{"formula": "orthorhombic As1 In1 S3", "sg": "Cmc2₁, orthorhombic", "xc": "HSE06+D3(BJ)", "volume [A^3/atom]": 21}
{"formula": "tetragonal Bi1 K1 O8 W2", "sg": "I4̄, tetragonal", "xc": "WC", "volume [A^3/atom]": 14}
{"formula": "tetragonal N4 Sc2 Sn1 Zn1", "sg": "I4̄, tetragonal", "xc": "vdW-DF3-opt1", "volume [A^3/atom]": 14}
{"formula": "monoclinic Sc2 Se3", "sg": "P2₁/m, monoclinic", "xc": "SCAN+rVV10", "volume [A^3/atom]": 24}
{"formula": "L12 NbRh₃", "xc": "HSE06", "volume [A^3/atom]": 14, "observed": "volume 14.34 Å³/atom (diffraction)"}
{"formula": "monoclinic Al1 B2 Ga1 N4", "sg": "Pm, monoclinic", "case": "under biaxial strain of -3% in the (010) plane", "xc": "r2SCAN-L", "volume [A^3/atom]": 8}
{"formula": "Na2PtI6", "sg": "R-3", "xc": "r2SCAN+D3(BJ)", "volume [A^3/atom]": 35}
{"formula": "monoclinic Ca1 Mg5 Se6", "sg": "C2/m, monoclinic", "case": "under biaxial strain of +1% in the (100) plane", "xc": "r2SCAN+rVV10", "volume [A^3/atom]": 22}
{"formula": "rhombohedral La₂MnNiO₆", "sg": "R3̄, rhombohedral", "xc": "HSE06", "volume [A^3/atom]": 12}
{"formula": "orthorhombic Ga1 Nb6 Ti1", "sg": "Amm2, orthorhombic", "xc": "r2SCAN", "volume [A^3/atom]": 18}
{"formula": "LaHgS2", "sg": "Pmma", "xc": "HISS", "volume [A^3/atom]": 25}
{"formula": "tetragonal Ba1 N2 Ti1", "sg": "I4̄2d, tetragonal", "case": "at a pressure of 20 GPa", "xc": "r2SCAN", "volume [A^3/atom]": 15}